RuCo6 in C2/m; GGA-PBEsol; volume 11 Å³/atom
IrSiTi in P-62m, hexagonal; r2SCAN meta-GGA; volume 14 Å³/atom
AuBi2Ni9 in P4/mmm, tetragonal; GGA-PBEsol; volume 13 Å³/atom
CaOSnSr2 in P4/mmm, tetragonal; MACE-MPA-0+D3(BJ) (machine-learned potential); volume 25 Å³/atom
C24H18N6 in P-1; rVV10; volume 10 Å³/atom; vs experimental value: volume = 10.20 Å³/atom (298 K, diffraction)
Al4CaPd2Si2Sr in C2, monoclinic, ε_biax = -2.4% in the (100) plane; r2SCAN meta-GGA; volume 19 Å³/atom
B2BaO6Sc in R-3, rhombohedral, +2% [1-100] uniaxial strain; GGA-PBEsol; volume 13 Å³/atom
AlBrH2 in C2/m, monoclinic; rev-vdW-DF2 (remark: doubtful: it relaxed to a cell whose proportions differ from the given one's by over 8%); volume 20 Å³/atom
AuPdSn6 in R-3, rhombohedral; MACE-MPA-0 (machine-learned potential); volume 25 Å³/atom
Al5Bi4In2P3 in R3m, rhombohedral; PET-OMat-S (machine-learned potential); volume 29 Å³/atom
BrInSe in P63mc, hexagonal; vdW-DF3-opt2; volume 28 Å³/atom
AlCu3Ti in Cmcm, orthorhombic; MACE-MPA-0 (machine-learned potential); volume 13 Å³/atom